DFT results

Compound  Space group  Functional  Result  lab value
MgK2H4  I4/mmm  r2SCAN  atomic volume 15.6 Å^3/atom  volume 15.82 Å³/atom (diffraction)
GaIr2Fe4As  P-4m2  PBE  maximum local moment m_max 2.84 Bohr magnetons; magnetisation μ0M 1.13 T; modulus of the electron spin polarization P(EF) 18 %; lowest energy among non-FM spin configurations, referenced to FM 95 meV per magnetic atom  -